At the r2SCAN level, copper gallium telluride (CuGa2Te4) (space group No. 39) shows a mean atomic volume of 29.4 Å³/atom.

At the PBEsol level, lead scandium bismuth oxide (Pb2ScBiO6) (space group No. 148) (uniaxial strain ε = -0.75% along [0001]) shows a mean atomic volume of 14.0 Å³/atom.

According to PET-OMAD-S (machine-learned potential), CuGePS (space group No. 160) has a mean atomic volume of 18.4 Å³/atom.

At the GFN1-xTB (tight binding) level, Si2C3 (space group No. 44) (2 GPa) shows a mean atomic volume of 10.3 Å³/atom.

According to GAM, ordered Ta0.25Nb0.75P2 (space group No. 1) (ε_biax = +1.2% in the (001) plane) (remark: doubtful: it relaxed to a cell whose proportions differ from the given one's by over 8%) has a mean atomic volume of 15.0 Å³/atom.

At the r2SCAN level, barium niobium oxide (Ba2Nb5O9) (space group No. 123) (ε_biax = +1% in the (001) plane) shows a mean atomic volume of 13.6 Å³/atom. When unstrained Ba2Nb5O9 (P4/mmm) is measured, the volume is 13.29 Å³/atom (diffraction).

According to LDA, vanadium metal (space group No. 229) (uniaxial strain ε = +2.25% along [111]) has a mean atomic volume of 12.6 Å³/atom. When unstrained V (Im-3m) is measured, the volume is 13.83 Å³/atom (diffraction).

According to PBEsol, intermetallic MnFe3 (space group No. 123) has a mean atomic volume of 10.7 Å³/atom.

According to HSE06+D3, C6H2Ga2Cl2O4 (space group P-1) (-0.8% uniaxial strain along [100]) has a mean atomic volume of 13.2 Å³/atom.

At the HSE06 level, LiTaO3 (space group Pnma) (at 3 GPa) shows a mean atomic volume of 9.8 Å³/atom. In experiments on LiTaO3 (R3c) at ambient pressure, the volume is 10.57 Å³/atom (293 K, diffraction).

According to PET-OMat-S (machine-learned potential), Cu3Au-type SnNi3 (uniaxial strain ε = +2.4% along [001]) has a mean atomic volume of 13.0 Å³/atom. When unstrained SnNi3 (Pm-3m) is measured, the volume is 13.03 Å³/atom (diffraction).

According to BEEF-vdW, intermetallic Rh4AuSn3 (space group No. 123) has a mean atomic volume of 17.2 Å³/atom.

At the PBEsol level, Zr3MoSe6 (space group R-3) shows a mean atomic volume of 21.3 Å³/atom.

According to r2SCAN, intermetallic Pt2Cu2Zn (space group No. 166) has a mean atomic volume of 13.6 Å³/atom.

According to r2SCAN, barium bismuth nitride (Ba6Bi3N2) (space group No. 139) (uniaxial strain ε = +2% along [110]) has a mean atomic volume of 38.1 Å³/atom.

At the PET-OMat-S (machine-learned potential) level, Ta2Ir3Co3 (space group Pm) shows a mean atomic volume of 13.7 Å³/atom.

At the BEEF-vdW level, intermetallic La3Rh4Ga4 (space group No. 71) shows a mean atomic volume of 21.5 Å³/atom.

At the WC level, intermetallic W3Pt (space group No. 223) shows a mean atomic volume of 15.6 Å³/atom.

According to rVV10, C7H3ClN2O2 (space group No. 2) (uniaxial strain ε = -1.6% along [010]) has a mean atomic volume of 12.0 Å³/atom. As measured, unstrained C7H3ClN2O2 (P-1) has a volume of 12.91 Å³/atom (294 K, diffraction).

At the r2SCAN level, K3TeO3F3 (space group R3) (+3% biaxial strain in the (0001) plane) shows a mean atomic volume of 17.5 Å³/atom.

At the HSE06+D3(BJ) level, WNbS3Se (space group No. 156) shows a mean atomic volume of 18.0 Å³/atom.

At the PET-OMAD-S (machine-learned potential) level, intermetallic Mn5CoNi (space group No. 160) shows a mean atomic volume of 10.3 Å³/atom.

At the HSE06 level, niobium hemicarbide (space group No. 164) (ε_biax = -1% in the (11-20) plane) shows a mean atomic volume of 13.7 Å³/atom.

At the LDA+SOC level, intermetallic MgPt5Pd2 (space group No. 139) shows a mean atomic volume of 14.5 Å³/atom.

According to Stillinger-Weber (force field), Cd2Hg2STe3 (space group P3m1) (-1% biaxial strain in the (0001) plane) has a mean atomic volume of 31.0 Å³/atom.

According to PBEsol, copper aluminum antimonide (CuAl6Sb2) (space group No. 189) has a mean atomic volume of 19.1 Å³/atom.

At the WC level, titanium platinum nickel silicide (TiPtNi2Si4) (space group No. 6) shows a mean atomic volume of 13.7 Å³/atom.

At the HSE06 level, L12 Pd3Cr (ε_biax = +0.8% in the (001) plane) (remark: doubtful) shows a mean atomic volume of 15.0 Å³/atom.

According to PET-OMat-S (machine-learned potential), potassium tantalum aluminum oxide (K2TaAlO6) (space group No. 225) (uniaxial strain ε = -4.5% along [001]) has a mean atomic volume of 12.1 Å³/atom.

According to r2SCAN, intermetallic Ta2CrPd9 (space group No. 123) has a mean atomic volume of 15.2 Å³/atom.

At the PBEsol level, zirconium vanadium boride (Zr2V2B3) (space group No. 12) shows a mean atomic volume of 13.3 Å³/atom.

At the r2SCAN+rVV10 level, Pd6SbTe2 (space group No. 107) (ε_biax = -1% in the (001) plane) shows a mean atomic volume of 18.7 Å³/atom.